Formula & Space group & System & Functional & Remark & Result & observed \\
\hline
Be & P63/mmc & - & GGA-PBEsol & without LO-TO splitting & highest optical phonon frequency at Γ 701 cm-1 & - \\
NaBiS2 & R-3m & - & PBE+D3(BJ) & - & structural energy difference relative to the P4/mmm form -84.25 meV/atom & - \\
Sc₅GaN₆ & P2/m & - & GGA-PBEsol & - & cell volume per atom 10.9 Å³ per atom & - \\
Ti3Bi & P63/mmc & -1% biaxial strain in the (0001) plane & GGA-PBE & - & lattice strain perpendicular to the (0001) planes 0.823 % & - \\
Sr₄HgSnS₆ & P3̄m1 & - & GGA-PBE & - & mass density 4.525 g/cm^3; mean distance to the closest neighbouring atom 2.962 Å; lattice parameter a 4.240 Å; unit-cell parameter c 20.32 Å; average distance from the Sr site to its 6 nearest neighbors 3.007 Å & - \\
WN (tungsten mononitride) & P6₃mc & - & PET-MAD-S 1.6 (machine-learned potential) & - & bulk modulus K 261 GPa & WN (P-6m2): bulk modulus = 342 GPa (powder, hydrostatic volume compression) \\
SrTiO₃ (strontium titanate) & P4mm & (001)-plane biaxial strain: +0.8% & GW (G0W0 from LDA) & - & theoretical direct band gap 3.767 eV & unstrained SrTiO3 (cubic perovskite, Pm-3m): smallest direct gap = 3.75 eV \\
AuBe & Pm3̄m & - & GGA-PBE & - & cell volume per atom 13.1 Å³ per atom & AuBe (P213): volume = 12.71 Å³/atom (diffraction) \\
GaBNP & Pm & - & PBE+SOC & - & density of states within about 0.2 eV of the Fermi energy 0.066 states/eV per atom & - \\
Sb₂STe₂ & R3m & at p = 3 GPa & PBE+D3 & - & lowest optical-branch frequency at the BZ center (negative for an imaginary mode) 58.82 cm-1 & - \\
Ba₂SrHf₃O₉ & P4/mmm & - & GGA-PBE & doubtful & lowest optical-branch frequency at the BZ center (negative for an imaginary mode) 11.41 cm-1 & - \\
Pt2Si & P63/mmc & - & AM05 & - & theoretical bandgap energy 0.00 eV & - \\
NbSiC₂ & P6₃mc & - & r²SCAN & - & density of states within about 0.2 eV of the Fermi energy 0.389 states/eV per atom & - \\
Co₃Pd & C2/m & (001)-plane biaxial strain: -1.5% & GGA-PBEsol & - & lattice parameter a 8.661 Å; length of lattice vector b 5.024 Å; unit-cell parameter c 4.399 Å; mass density 10.38 g/cm^3; mean distance to the closest neighbouring atom 2.421 Å; shortest Co nearest-neighbour distance 2.382 Å & - \\
Zn (zinc) & P6/mmm & - & GGA-PBE & - & lowest optical-branch frequency at the BZ center (negative for an imaginary mode) -41.43 cm-1 & - \\
Hg₅Se₄Te & I4̄m2 & ε_[001] = -3%, uniaxial & r²SCAN & - & ΔE vs. the undeformed cell 1.651 meV/atom; uniaxial normal stress (compression negative) -0.540 GPa & - \\
Hg₂SSe & P3m1 & (0001)-plane biaxial strain: -1.5% & GGA-PBE & - & lattice parameter a 4.271 Å; unit-cell parameter c 7.190 Å; mass density 7.489 g/cm^3; mean distance to the closest neighbouring atom 2.615 Å; shortest Se nearest-neighbour distance 2.677 Å; d_max from Se to its first coordination shell 2.706 Å & - \\
Ga₂Al₂N₃P & Pmm2 & - & DFT-LDA & - & E_form -0.89 eV/atom & - \\
Cu₃PSe₄ (copper selenophosphate) & Pmn2₁ & - & HSEsol & - & theoretical bandgap energy 1.07 eV & band gap = 1.4 eV (powder, 295 K, diffuse reflectance) \\
vacancy-ordered double perovskite Cs2WCl6 & Fm-3m & - & GGA-PBEsol & - & density of states within about 0.2 eV of the Fermi energy 1.295 states/eV per atom & - \\
Sc₅InN₆ & P2/m & (001)-plane biaxial strain: +2.4% & r²SCAN & - & electron effective mass m* 0.33 m_e & - \\
NbZr₃N₄ & Cmmm & [001]–[100] shear strain: +6.75% & WC & - & density of states within about 0.2 eV of the Fermi energy 0.396 states/eV per atom & - \\
Au₃In & Fm3̄m & - & PET-OMat-S (machine-learned potential) & - & cell volume per atom 18.9 Å³ per atom & Au3In (Pmmn): volume = 17.98 Å³/atom (diffraction) \\
Ti6AlSiC4 & P-6m2 & at 8 GPa & GGA-PBE & - & density of states within about 0.4 eV of the Fermi energy 0.304 states/eV per atom & - \\
RuNiTi₂ & P4/mmm & - & GGA-PBE & - & mass density 7.512 g/cm^3; mean distance to the closest neighbouring atom 2.631 Å; lattice parameter a 3.077 Å; unit-cell parameter c 5.967 Å; average distance from the Ti site to its 14 nearest neighbors 2.813 Å & - \\
Sc₂ZrAs₂Se₂ & Pmmm & (001)-plane biaxial strain: -1% & PET-OMAD-S (machine-learned potential) & - & ΔE vs. the undeformed cell 3.237 meV/atom; average in-plane stress (tensile positive) -2.428 GPa & - \\
Sn₂GeSeTe₂ & P3m1 & +1% biaxial strain in (0001), no Poisson relaxation & GLLB-SC & - & theoretical bandgap energy 0.42 eV & - \\
Sn₄S₇Se & Pm & - & PET-OMAD-S+D3(BJ) (machine-learned potential) & - & cell volume per atom 21.4 Å³ per atom & - \\
W₂S₃Se & P2₁/m & - & PBE+rVV10L & doubtful: it includes the strain energy of another functional's geometry & ΔE vs. Pmm2 order -0.789 meV/atom & - \\
GaAl2Sb3 & P3m1 & - & PET-OMat-S (machine-learned potential) & - & second-order elastic constant C44 25.59 GPa & - \\
Sn₃SiO₈ & Immm & (001)-plane biaxial strain: +0.75% & rSCAN & - & electron effective mass m* 0.24 m_e & - \\
Ba2SnZrO6 & P4/mmm & - & r²SCAN & - & electron effective mass m* 0.33 m_e & - \\